Calculated properties

Compound	Symmetry	Case	Method	Remark	Theoretical energy gap [eV]	experiment
MgZn2O3	P21/m	-	r2SCAN+rVV10	-	2.32	MgZn2O3 (alloy, P63mc): band gap = 3.99 eV (film, optical transmission)
BaSe₂	Cmcm	-	DFT (PBE)	-	0.33	-
LaCuOS	P4/nmm	-	DFT (PBEsol)	-	1.57	band gap = 3.1 eV (ZrCuSiAs type, direct)
ZnSiN₂	P3m1	at 6 gigapascals	GW (G₀W₀@PBE)	-	1.97	-
W2S3Se	P3m1	-1% biaxial strain in the (0001) plane	GW (G₀W₀@PBE)	doubtful	1.31	-
GeSi₅C₆	P3m1	-	PBE0@PBE	-	3.26	-
GeSi₅	C2/m	biaxially strained by +1.2% in the (100) plane	HSE06@PBE	-	0.75	-
Ge₅STe₄	Cm	-	DFT-LDA	-	0.48	-
YMnAl	P4/nmm	on the lattice of YMnSi	DFT (r2SCAN)	-	0.00	-
Mg2SnSiO6	R3	+3% uniaxial strain along [0001], other dimensions held	DFT-LDA	-	3.39	-
ZnPbO2	P4mm	-0.8% uniaxial strain along [110]	vdW-DF-cx	doubtful: it relaxed to a cell whose proportions differ from the given one's by over 8%	1.49	-
CrAlO₂Cl₂	Pmm2	-	LDA+U	-	1.89	-
In₄P₂AsSb	R3m	-	PBE+D3	-	0.00	-
TiTaVSi6	P2	-1% biaxial strain in the (100) plane	DFT (PBEsol)	-	0.00	-
W₂MoS₆	-	two-dimensional crystal	DFT (PBEsol)	-	1.86	-
Ga₅AlP₆	P3m1	-	HSE06@PBE	-	2.14	-
Ga7P5As2	R3m	+3% biaxial strain in the (10-10) plane	hybrid DFT (HSE06)	-	1.31	-
Mg4HfTiO8	P2221	+2.4% biaxial strain in the (001) plane, other dimensions held	hybrid DFT (HSE06)	-	5.26	-
Ga₂AlN₃	Cm	biaxially strained by -0.75% in the (001) plane	HSE06@PBE	-	3.96	Ga2AlN3 (alloy, P63mc): band gap = 4.09 eV (film, photoluminescence peak)
ScTlSeTe	R3m	on the lattice of ErTlSeTe	DFT (r2SCAN)	-	0.86	-
TaSn₂S₄Se₂	P3̄m1	-	PBE+D3(BJ)	-	0.00	-
Mg₃ZnO₄	R3̄m	at 6 gigapascals	DFT (PBEsol)	-	3.50	-
GeSnO4	P21/c	+1.6% biaxial strain in the (001) plane	DFT (PBEsol)	-	0.34	-
MoTiSi₂	P6̄m2	-	PW91	-	0.00	-